LiPt (P-6m2): calculated and measured properties

Lattice constant c. Calculations give 4.239 Å with PBE and 4.194 Å with PBEsol. In the lab it is 4.226 Å (diffraction).

Volume. Calculations give 13.08 Å³/atom with LDA, 13.71 Å³/atom with PET-MAD-S 1.6 (machine-learned potential), 14.09 Å³/atom with CHGNet 0.3.0 (machine-learned potential), 14.61 Å³/atom with BLYP, 13.89 Å³/atom with PET-OMat-S (machine-learned potential), 13.94 Å³/atom with PBE, 13.43 Å³/atom with PET-OMAD-S (machine-learned potential), 13.44 Å³/atom with r²SCAN+rVV10, 13.46 Å³/atom with r²SCAN+D4, 14.36 Å³/atom with MACE-MPA-0 (machine-learned potential), 13.58 Å³/atom with WC, 13.46 Å³/atom with PBEsol and 13.6 Å³/atom with r2SCAN. In the lab it is 13.62 Å³/atom (diffraction).

Lattice constant a. Calculations give 2.718 Å with PBEsol and 2.756 Å with PBE. Experiment gives 2.728 Å (diffraction).